Computed values

In3BiSe (P21/m) by r²SCAN -> atomic volume 31.0 Å^3/atom
Li6TaBiO8 (Fmm2) by MACE-MPA-0 (machine-learned potential) -> atomic volume 10.3 Å^3/atom
orthorhombic thallium oxychloride (Pmmn, No. 59) by HSE06+D3 -> atomic volume 21.3 Å^3/atom
Hf2AgAuCu8 (P-4m2) by r²SCAN -> atomic volume 13.6 Å^3/atom
rhombohedral Ni3Pt3Fe (R3m, No. 160) by PET-OMat-S (machine-learned potential) -> atomic volume 13.3 Å^3/atom
orthorhombic Y4BSe3 (Cmmm, No. 65) by HSEsol -> atomic volume 22.3 Å^3/atom
full-Heusler AuBa2Sb by r²SCAN -> atomic volume 35.3 Å^3/atom
orthorhombic AgPt3O6 (Cmmm, No. 65) by GGA-PBEsol -> atomic volume 11.6 Å^3/atom
LaZnSi (P-6m2) by PET-OMAD-S (machine-learned potential) -> atomic volume 21.6 Å^3/atom
tetragonal Al4Au3Rh3Fe2 (I4/mmm, No. 139) by GGA-PBEsol -> atomic volume 14.1 Å^3/atom
V (Im-3m) by PET-OMAD-S (machine-learned potential) -> atomic volume 12.9 Å^3/atom [measured: volume = 13.85 Å³/atom (diffraction)]
monoclinic Bi4Zn2Sr2CaBa (Cm, No. 8) by r²SCAN -> atomic volume 34.1 Å^3/atom
MgZn2HgSeTe3 (Pm) by GAM -> atomic volume 32.4 Å^3/atom
monoclinic SnNi3Sc4 (C2/m, No. 12) by HSE -> atomic volume 17.3 Å^3/atom
Ba2AuO2Br (R-3m) by r²SCAN+D4 -> atomic volume 26.8 Å^3/atom
CoRhZnB (P21) by GGA-PBEsol -> atomic volume 10.8 Å^3/atom